First-principles data

Formula; Symmetry; System; Functional; Volume [Å³ per atom]; expt.
rhombohedral Er1 K1 O2; R-3m; -0.8% uniaxial strain along [0001]; PET-OMat-S (machine-learned potential); 15.9; unstrained Er1 K1 O2 (R-3m): volume = 15.78 Å³/atom (diffraction)
TiZn2Al5; C2/m; -; hybrid DFT (HSE06); 16.1; -
tetragonal Ru1 Ti3 Zn2; P4/mmm; +2% uniaxial strain along [001]; DFT (r2SCAN); 15.1; -
monoclinic C10H6Ga2F4N4; C2/m; -; rVV10; 11.8; -
cubic F6 Sr1 W1; Fm-3m; -; WC; 20.7; -
tetragonal C1 In1 Ni2 Ru1; P4/mmm; -; MACE-MPA-0 (machine-learned potential); 12.4; -
hexagonal Cu6 In1 Sn1; P-6m2; +1.5% biaxial strain in the (0001) plane; DFT (PBEsol); 14.0; -
triclinic C6H8O4; P1; -; rVV10; 8.7; volume = 9.21 Å³/atom (293 K, diffraction)
tetragonal Ge2 Hf2 Mo1; P4/mbm; -; PET-OMat-S (machine-learned potential); 17.6; -
rhombohedral S3 Se1 Ti1 W1; R3m; -; rVV10; 19.7; -
orthorhombic C14H8Se2; Pbca; -; r2SCAN+D3(BJ); 11.3; volume = 11.95 Å³/atom (293 K, diffraction)
triclinic C10H6Se2; P-1; at 1 GPa; HSE06+D3; 11.3; C10H6Se2 (P-1) at ambient pressure: volume = 12.25 Å³/atom (298 K, diffraction)
CsCdInCl6; P312; -; DFT (PBEsol); 33.1; -
CuN2; R-3m; -; r2SCAN+rVV10; 8.9; -
monoclinic Br1 Pd1 S1; C2/m; -; rev-vdW-DF2; 22.9; -
trigonal Cr1 Mo2 N4 Ru1; P-3m1; P-3m1 order with 9% unlike pairs; DFT (r2SCAN); 9.6; -